First-principles data

| Formula | Symmetry | System | Theory | Remark | Result | measured |
|---|---|---|---|---|---|---|
| HfScSi2 | Amm2 | pair: Hf Sc | PET-MAD, in a cluster expansion on structures that the potential relaxed and DFT didn't | not scaled to DFT | antisite fraction at 1000 K (MLIP cluster expansion scaled to DFT) 50 %; ordering energy from an MLIP-based cluster expansion, scaled to DFT -7 meV atom⁻¹ | - |
| Li7O6Ta | P1 | - | r2SCAN meta-GGA | - | mean atomic volume 9 A^3/atom | - |
| BaPdSn | Pnma | start: r²SCAN | G0W0 from r2SCAN | - | τ_e at 2 eV (G₀W₀) 8.4 fs; electron IMFP at 2 eV (G0W0) 2.1 nm; G0W0 quasiparticle lifetime of holes 2 eV below the Fermi level 6.9 fs; G0W0 hole inelastic mean free path at 2 eV 1.7 nm; electron IMFP at 5 eV (G0W0) 0.8 nm | - |
| Ca2TmSbO6 | R-3 | - | HSE06 hybrid DFT | 4f levels left out | computed electronic band gap 5.8 eV | - |
| Bi2CdSr | I4/mmm | (114) facet | r2SCAN+rVV10 | - | workfunction 3.8 eV | - |
| CoFe3 | P4/mmm | - | r2SCAN+DMFT at 600 K with a fixed double counting | - | DMFT luminous transmittance of a 10 nm thick metallic film 18 %; PM-phase bandgap E_g in the DMFT calculation of optical spectra 0.0 eV; DMFT optical spectral weight below 0.5 eV relative to band theory 61 %; absorption coefficient at a wavelength of 5000 nm from dynamical mean-field theory 38.9 per μm; reflectivity at 5000 nm (DMFT) 88 %; DMFT solar absorptance of a flat surface 28.2 % | - |
| Ga4GeSb2Se | I-42m | - | r2SCANh | - | ΔH_f -0.3 eV atom⁻¹ | - |
| Cd2HgTe3 | Cmc21 | (110) facet | r2SCAN meta-GGA | - | valence band maximum below the vacuum level 5.5 eV | - |
| ZrIn3 | I4/mmm | - | r2SCAN meta-GGA | - | density 8.08 g/cm^3; energy above the lowest-energy combination of other phases -8 meV atom⁻¹; cohesive energy (E_coh) 3.55 eV atom⁻¹; density of states at the Fermi level 0.32 per eV per atom | - |
| HgZnTe2 | I-42d | temperature: 300 | DFT (PBEsol) | - | lattice thermal conductivity κ_l parallel to c at T = 300 K from Boltzmann transport calculations with the PBEsol functional 1.73 W/(m·K) | - |
| Ba4SbSn | I4mm | - | r2SCAN meta-GGA | the magnetic order is undecided | magnetization M 0.1 μB/atom | - |
| rock-salt gallium(III) nitride | - | - | DD-RSH-CAM with spin-orbit coupling | - | computed electronic band gap 2.2 eV | GaN (phase not stated): band gap = 3.5 eV (300 K, direct, approximate) |
| Co3Y2 | Cmce | - | r2SCAN+rVV10 | - | computed electronic band gap 0.0 eV | - |
| CaGeSr | Pnma | - | G0W0 from r2SCAN, with spin-orbit coupling where it matters, at 300 K | - | p-type DOS effective mass m_d* at the G₀W₀ level 1.28 m_0 | - |
| Ag2Cu5 | I4/mmm | - | r2SCAN meta-GGA | - | magnetization M 0.0 μB/atom | - |
| iron tetraphosphide | C2221 | - | r2SCAN+rVV10 | - | density 4.27 g/cm^3; energy above the lowest-energy combination of other phases 23 meV atom⁻¹; cohesive energy (E_coh) 4.18 eV atom⁻¹ | density = 4.22 g/cm³ (orthorhombic high-pressure (p), 298 K, X-ray density) |
| GaMgNO | Pca21 | - | r2SCAN meta-GGA | - | mean atomic volume 12 A^3/atom | - |
| ordered Ta0.75Nb0.25C | Cmmm | - | r2SCAN, from the Fermi surface | - | average plasma frequency 7.29 eV | - |
| NbW | Cmmm | - | r2SCAN meta-GGA | - | width of the spectral range with hyperbolic behavior 0.00 eV; chroma C* 2; CIELAB L* 80.7; color coordinate a* 1; CIE 1976 colour parameter b* 2; lowest principal plasma energy 8.03 eV | - |
| cubic cadmium(II) selenide | F-43m | - | r2SCAN, without spin-orbit coupling, over all directions | - | electron band mass 0.10 m_0 | CdSe (F-43m): electron mass = 0.119 m_e (film, doped, 10.5 nm, 4.2 K, cyclotron resonance) |
| ThAl4Si2 | Cmmm | (021) surface | r2SCAN meta-GGA | - | workfunction 4.4 eV | - |
| ordered Mg0.5Zn0.5Te0.5Se0.5 | R3m | temperature: 300, mass of: Mg, mass: 114.8 | Boltzmann equation in r2SCAN+rVV10, with Mg's mass set to 114.8 | - | average lattice thermal conductivity at 300 K (BTE, r2SCAN) with the atomic mass of one element changed 10.25 W/(m·K); lattice thermal conductivity along the most conductive direction at 300 K (BTE, r2SCAN, atomic mass of one element changed) 11.20 W/(m·K); r2SCAN BTE phonon thermal conductivity κ_ph in the direction of poorest heat conduction at 300 K, with one element assigned a different mass 8.35 W/(m·K); ratio of maximum to minimum directional lattice thermal conductivity at 300 K from the Boltzmann transport equation with r2SCAN and an altered atomic mass for one element 1.34; direction-averaged κ_L at 300 K without isotope scattering (r2SCAN phonon BTE, modified atomic mass for one element) 10.74 W/(m·K); mean fractional linewidth ⟨Γ/ω⟩ at T = 300 K from the phonon BTE (r2SCAN, one element assigned a different mass) 1.15 % | - |
| Er2Ni2Sn | P4/mbm | - | r2SCAN with the coupling to phonons | - | electronic specific heat coefficient γ calculated with r2SCAN 8.87 mJ/(mol K²) | - |
| BiScSe | P4/nmm | - | HSE06 hybrid DFT | - | computed electronic band gap 0.0 eV | - |